r2SCAN run on AgCrSe2 (R3m) finished: net moment = 0.75 μB/atom; vs experiment: saturation moment per atom = 0.7 μB (hexagonal delafossite-type, polar R3m, single crystal, in a saturating field, pulsed-field magnetization)
PBE run on stannite Cu2MnSnS4 (I-42m), uniaxial [100] strain of +1.5%, laterally clamped finished: net moment = 0.61 μB/atom; vs experiment: unstrained Cu2MnSnS4 (I-42m): saturation moment per atom = 0.5875 μB (in a saturating field, 1.4 K, vibrating-sample magnetometry)
PW91 run on Sn2VSe6, sheet finished: net moment = 0.11 μB/atom
r2SCAN run on MnCoPd3Ni3 (P-4m2), biaxially strained by -3% in the (001) plane finished: net moment = 1.14 μB/atom
PBE run on IrCrO4 (Cmmm) (remark: not the ground state) finished: net moment = 0.00 μB/atom
r2SCAN run on MnVF5 (C2/c) finished: net moment = 1.00 μB/atom
PBEsol run on Ni3Cu (I4/mmm) finished: net moment = 0.37 μB/atom
PBEsol run on Co3Pd (C2/m), ferromagnetic order finished: net moment = 1.35 μB/atom
PBE run on CoPd (Cmmm) finished: net moment = 1.10 μB/atom; vs experiment: CoPd (alloy, Fm-3m): saturation moment per atom = 1.165 μB (magnetic induction)
revPBE run on AuVO2 (R-3m) finished: net moment = 0.27 μB/atom
r2SCAN run on AgCoV3O8 (Cm) finished: net moment = 0.39 μB/atom
LAK run on MnLi2Sn (Fm-3m) finished: net moment = 1.18 μB/atom
r2SCAN run on corundum V2O3, biaxially strained by -2% in the (10-10) plane (remark: doubtful: the cells may be in different spin or electronic states, so their differences needn't come from the stated change) finished: net moment = 0.52 μB/atom
r2SCAN+rVV10 run on LaCrGe3 (P6_3/mmc) finished: net moment = 0.38 μB/atom; vs experiment: saturation moment per atom = 0.25 μB (hexagonal)
LDA run on tetrataenite (NiFe) finished: net moment = 1.63 μB/atom; vs experiment: Fe0.5Ni0.5 (alloy, Fm-3m): saturation moment per atom = 1.56 μB (single crystal, 300 K, disordered, volume magnetization)
PW91 run on LiLa2RuO6 (P21/c), -2.25% biaxial strain in the (010) plane finished: net moment = 0.30 μB/atom
PBEsol run on Ir3VO8 (Cmmm) finished: net moment = 0.05 μB/atom
WC run on CoPb (Pm-3m), constrained to the CoSn lattice finished: net moment = 0.30 μB/atom
r2SCAN run on L12 PtFe3 (Pm-3m) finished: net moment = 2.32 μB/atom; vs experiment: saturation moment per atom = 2.2 μB (Cu3Au (L1_2) type, ordered, extrapolated to 0 K, magnetization)
AM05 run on Co2NiAg (I4/mmm) finished: net moment = 0.98 μB/atom
PBEsol run on MnFe2Pd4Ni5 (P4mm), biaxially strained by -2.4% in the (110) plane finished: net moment = 1.17 μB/atom
r2SCANh run on NaCrO2 (C2/m) finished: net moment = 0.00 μB/atom
PBE+U run on GdGa2Al (R-3m) finished: net moment = 0.00 μB/atom
PBEsol run on W3Mn (R-3m), on the lattice of W3Re finished: net moment = 0.37 μB/atom
r2SCAN run on Mn2NiMoO6 (R3) finished: net moment = 0.20 μB/atom
RPBE run on MnPt (P4/mmm) finished: net moment = 0.00 μB/atom
PBE+U run on CsRbNi2F8 (P4/nmm) finished: net moment = 0.00 μB/atom
LDA run on MnFe2Ni9 (P4/mmm) finished: net moment = 1.16 μB/atom
PBEsol run on Mn2P2S3Te3, freestanding sheet, under an in-plane biaxial strain of +1% finished: net moment = 0.86 μB/atom
r2SCAN run on SbFe3F12 (Im-3m) finished: net moment = 0.31 μB/atom
PBEsol run on RuAg (Cmmm), pressure: 6 GPa (remark: doubtful) finished: net moment = 0.21 μB/atom
PBEsol run on V2Se5 (Pbam), pressure: 3 GPa finished: net moment = 0.22 μB/atom